First-principles data

With LDA, we obtain for Ag6InSn (P4/mmm) (+1% strain applied along the [001] axis) a density of states within about 0.2 eV of the Fermi level of 0.304 states/eV per atom.
Calculations on ordered GaP0.5As0.5 (R3m) (fixed In2PAs cell) with GFN1-xTB (tight binding) (remark: without LO-TO splitting) yield a highest zone-center phonon of 235 cm⁻¹.
Calculations on V (Im-3m) with GGA-PBE yield a volume of 13.4 Å³ per atom. Experimentally, it has a volume of 13.82 Å³/atom (diffraction).
With r2SCAN+rVV10, we obtain for Hf3Ge3N8 (P-6) an electron effective mass of 0.32 electron masses.
Calculations on an ultrathin sheet of chromium(III) chloride with revPBE yield a largest spin moment on one atom of 2.739 μB.
With GGA-PBEsol, we obtain for Rb3NbTe4 (I-42m) a volume of 56.2 Å³ per atom.
With GGA-PBEsol, we obtain for Si2GeO6 (C222) (biaxially strained by -1.5% in the (100) plane) an energy relative to the unstrained cell of 3.511 meV/atom and a mean in-plane stress, positive in tension of -2.373 GPa.
With SevenNet-l3i5 (machine-learned potential), we obtain for WC-type molybdenum phosphide (biaxially strained by +2% in the (10-10) plane) a volume of 14.8 Å³ per atom. As measured, unstrained MoP (P-6m2) has a volume of 14.35 Å³/atom (diffraction).